Ge2Si5C(010) surface [Cm], film 5.5 angstroms in thickness; HSE06 (remark: doubtful: the cells may differ in a second way, such as a distortion that only some of them made, so their differences needn't come from the stated change); computed band gap 0.48 eV
Rh4Ni3Ge(100) surface [I4/mmm], film 5.7 angstroms in thickness; HSE06; computed band gap 0.00 eV
In2SiSTe2 [Fmm2]; TM; computed band gap 0.00 eV
PoHgSe2 [C2/m], isolated sheet, 1 layer thick; HSEsol; computed band gap 2.18 eV
Fe2PtNi(100) surface [I4/mmm], film 3.6 angstroms in thickness; BEEF-vdW; computed band gap 0.00 eV
Li6NCl3(11-20) surface [P-3m1], film 3.6 angstroms in thickness; r²SCAN; computed band gap 1.51 eV
GaTaO4(110) surface [I41md], film 11.6 angstroms in thickness; HSE06; computed band gap 4.44 eV; vs observed: bulk GaTaO4 (P2/c): band gap 4.61 eV (powder, diffuse reflectance)
Ti4Ir2Co [R-3m]; HSE06; computed band gap 0.00 eV
WMo4Al [P-1]; HSE06; computed band gap 0.00 eV
karelianite (V2O3), (11-20) facet, film 9.5 angstroms in thickness; r²SCAN; computed band gap 0.00 eV; vs observed: bulk V2O3 (phase not stated): band gap 0.6 eV (approximate, insulating phase below about 150 K)
Zr2TaSnSe8 [Pm], isolated sheet, N = 2 layers; HISS; computed band gap 0.00 eV
Ta2TiNi3Al18 [C2]; HSE06; computed band gap 0.00 eV